DFT results

[r2SCAN] Y₂PtAl (space group No. 38), same cell size and shape as La₂PtAl: calculated band-gap energy = 0.00 eV
[r2SCAN] KAgO₂ (space group No. 47) (remark: without LO-TO splitting): ω_max(Γ) = 578 cm^-1
[HSE06+BSE] BaLa₂TiO₆ (space group No. 12) (remark: doubtful): lowest direct exciton binding energy = 0.670 eV, first bright exciton energy E_X = 4.259 eV, n at 589 nm including e–h interaction = 2.255
[r2SCAN] ordered Hg₀.₂₅Mg₀.₇₅Se (space group No. 215): calculated minimum vertical band gap = 1.837 eV
[PBEsol] PbZnSeTe (space group P3m1): calculated band-gap energy = 0.00 eV
[r2SCAN] ordered Mg₀.₅Zn₀.₅O (space group No. 115), +2% biaxial strain in (001), no Poisson relaxation: calculated band-gap energy = 2.16 eV; vs measured: Mg0.5Zn0.5O (alloy, P63mc): band gap 4.5 eV (film)
[HSE06] IrSi₂ (space group No. 140): compression modulus = 227 GPa
[PET-MAD-S 1.6 (machine-learned potential)] ordered Sn₀.₁₂₅Ge₀.₈₇₅ (space group No. 156): mean atomic volume = 24.6 Å3/atom
[MACE-MPA-0 (machine-learned potential)] HfMo₂Si₂C₅ (space group No. 156), same cell size and shape as TiMo₂Si₂C₅: min. optical phonon freq. at Γ (imag. as negative) = -76.89 cm^-1
[PBEsol] LaEr₂In (space group No. 123): lattice parameter a = 3.582 Å, crystal density = 8.181 g cm⁻³, ⟨d_NN⟩ = 3.325 Å
[mBEEF] PtAg₃ (space group No. 221), (111) biaxial strain, ε = -1%: calculated band-gap energy = 0.00 eV
[r²SCAN+D3(BJ)] HfVSe3Te (space group P3m1), on the lattice of HfSnSe3Te: magnetic moment = 0.19 μB/atom